Simulation summary

Q: What does r2SCAN meta-GGA give for Al1 Ca1 Rh1 Si2 (I4̄m2, No. 119)?
A: The V/N is 16.9 A^3/atom.

Task: estimate the r2SCAN meta-GGA result for Hg1 S6 Se2 Zn7 (P3m1, No. 156).
Answer: harmonic mean of the directional hole effective masses 0.536 m0

Task: estimate the r2SCAN meta-GGA result for scandium aluminate (Pmc2₁, No. 26).
Answer: lowest zone-center optical phonon frequency (negative if imaginary) 130.2 cm^-1, average κ_L at 300 K 5.298 W/m·K and directionally averaged lattice thermal conductivity at 300 K without isotope scattering 5.300 W/m·K

Q: What does r2SCAN meta-GGA give for Mg4Pt3AuAl2 (C2)?
A: The V/N is 17.7 A^3/atom.

Task: estimate the PBEsol+SOC result for Co1 Fe2 Ge1 (P4/mmm, No. 123).
Answer: magnetization M 1.27 μB/atom
Experimentally, Co1 Fe2 Ge1 (F-43m) has a saturation moment per atom of 1.35 μB (polycrystal, 5 K, SQUID magnetometry at 5 T).

Q: What does HSE06 hybrid DFT give for Pb5CdS5Se (P3m1) (-1% uniaxial strain along [0001])?
A: The mean transverse strain ε_trans is 0.333 %.

Task: estimate the r2SCANh result for Cl5 Sb1 Sr4 (Immm, No. 71) (fixed Ba₄SbCl₅ cell).
Answer: calculated minimum direct energy gap 2.393 eV

Task: estimate the r2SCAN0 result for C2 Cs1 N2 Rb1 (Pmm2, No. 25).
Answer: calculated band gap 7.59 eV